First-principles data

Q: What does r2SCAN give for monoclinic K$_2$HfF$_4$BrCl in Cm, monoclinic (at 6 GPa)?
A: The average volume per atom is 17.6 Å³/atom.

Task: estimate the HSE06 result for tetragonal Li$_5$CuO$_2$Te in P4/mmm, tetragonal.
Answer: calculated bandgap 2.28 eV

Task: estimate the r2SCAN result for RbIn2TlSe4 in P-6m2 (+2% biaxial strain in the (10-10) plane, other dimensions held).
Answer: ⟨d$_{NN}$⟩ 2.946 angstrom, distance from selenium to the closest atom in its first coordination shell 2.786 angstrom and maximum distance from Se to its first-shell neighbors 2.830 angstrom

Q: What does GW (G₀W₀@HSE06) give for trigonal Na$_3$In$_3$SeS$_5$ in P31m, trigonal (at 1.5 GPa)?
A: The calculated minimum direct band gap is 3.481 eV.

Q: What does HSE06 give for tetragonal InSn in P4/mmm, tetragonal?
A: The density of electronic states g(E) within roughly 0.2 eV on either side of the Fermi level is 0.430 states/eV per atom.

Task: estimate the PBEsol result for trigonal ZnH$_2$CdO$_2$Cl$_2$ in P3m1, trigonal.
Answer: directionally averaged hole effective mass (harmonic mean) 1.351 m₀, shear modulus (VRH average) 11.33 GPa, polycrystalline Young's modulus (Hill) 31.15 GPa, elastic constant C$_{11}$ 90.87 GPa and elastic constant C$_{12}$ 53.01 GPa

Task: estimate the PBEsol result for rhombohedral BeCd$_2$ZnS$_4$ in R3m, rhombohedral.
Answer: static dielectric constant ε$_0$ 9.7

In the lab, WP (Pnma) shows a band gap of 0 eV (a metal, no gap).
Task: estimate the SCAN+rVV10 result for MnP-type tungsten monophosphide in Pnma, orthorhombic.
Answer: calculated bandgap 0.00 eV